Calculations on Ti₂FeIr₂CoAl₂ (P4̄m2) with DFT (PBEsol) yield a cell volume per atom of 13.1 A^3/atom.
Calculations on CaLaIrZn (Amm2) (-0.75% [001] uniaxial strain) with HSE06 hybrid DFT yield a cell volume per atom of 24.9 A^3/atom.
With PET-MAD-S 1.6 (machine-learned potential), we obtain for CaCuSb (P63/mmc) a cell volume per atom of 23.4 A^3/atom. Measurements on it find a volume of 23.29 Å³/atom (diffraction).
With rMS-RPBEl, we obtain for Ba₂SrMnO₆ (Fm3̄m) a N(E) within ~0.2 eV of EF of 0.935 states/eV per atom, a spin polarisation in the vicinity of the Fermi level of 97.97 % and a largest atomic spin magnetic moment of 2.071 Bohr magnetons.
With MS0, we obtain for silver bismuth ditelluride (R3̄m) (starting from the R3̄m structure) a formation energy per atom of -0.13 eV/atom.
Calculations on 4H-metallic silver with DFT-LDA yield a N(E) within ~0.2 eV of EF of 0.278 states/eV per atom and an average Fermi velocity of 13.58 10⁵ m/s.
Calculations on CaSn₂Cu₃O₆ (P4mm) with rev-vdW-DF2 yield a calculated band gap of 0.00 eV.
With HSE06 hybrid DFT, we obtain for ramsdellite titanium(IV) oxide a cell volume per atom of 11.4 A^3/atom. In experiments on it, the volume is 11.43 Å³/atom (diffraction).
With HSE06 hybrid DFT, we obtain for SrCuSCl (P4/nmm) a cell volume per atom of 21.3 A^3/atom.
Calculations on La₂NiSi₃ (P6̄2m) with DFT (PBEsol) yield a cell volume per atom of 19.9 A^3/atom.
Calculations on SnGe (Amm2) with DFT (PBEsol) yield a cell volume per atom of 22.7 A^3/atom.
Calculations on Cd₃PdGa₃Sn₂ (P6̄2m) with PET-MAD-S 1.6 (machine-learned potential) yield a stiffness matrix element C44 of 11.03 GPa and a polycrystalline Poisson's ratio ν (Hill average) of 0.467.
Calculations on Co₄Ga₃Ge (P4/mmm) (10 GPa) with DFT (PBEsol) yield a lattice constant a of 2.798 Å, a length of lattice vector c of 11.29 Å, a D_calc of 9.721 g/cm³, an average nearest-neighbor distance ⟨dNN⟩ of 2.418 Å and an average Ga-site bond length (first coordination sphere) of 2.561 Å.
Calculations on Ba₃ZnO₄ (Amm2) with DFT-LDA (remark: doubtful: it includes the strain energy of another functional's geometry) yield a formation energy per atom of -2.29 eV/atom.
With r2SCAN+SOC, we obtain for AuAlSe₂ (R3̄m) a calculated direct band gap of 1.901 eV.
With HSE06 hybrid DFT, we obtain for Fe₃Ir₈ (C2/m) ([001]–[010] shear strain: +3.38%) a N(E) within ~0.4 eV of EF of 0.484 states/eV per atom, a spin polarisation in the vicinity of the Fermi level of 4.92 % and a largest atomic spin magnetic moment of 3.515 Bohr magnetons.